DFT results

At the r2SCAN meta-GGA level, Li2BeSiS4 [I-4, No. 82] shows a formation energy per atom of -1.22 eV atom⁻¹.
In experiments on MoTe2 (P21/m), the formation enthalpy is -84 kJ/mol, or -0.2902 eV/atom (powder, 298.15 K, quoted from O'Hare and Hope). At the vdW-DF3-opt2 level, 3R-MoTe2 [R3m] shows a formation energy per atom of -0.25 eV atom⁻¹.
According to DFT-LDA, Rb2AgPdCl5 [P4/mmm, No. 123] has a formation energy per atom of -1.33 eV atom⁻¹.
According to r2SCAN meta-GGA, NiRhP [P-62m] has a formation energy per atom of -0.64 eV atom⁻¹.
According to r2SCAN meta-GGA, Sr2Tl5In [Amm2, No. 38] has a formation energy per atom of -0.34 eV atom⁻¹.
At the r2SCAN meta-GGA level, hcp MoH shows a formation energy per atom of 0.01 eV atom⁻¹.
At the r2SCAN meta-GGA level, NaLi2LaAs2 [P-3m1, No. 164] shows a formation energy per atom of -1.13 eV atom⁻¹.
According to r2SCAN+rVV10, SrAgSb [P63/mmc] has a formation energy per atom of -0.87 eV atom⁻¹.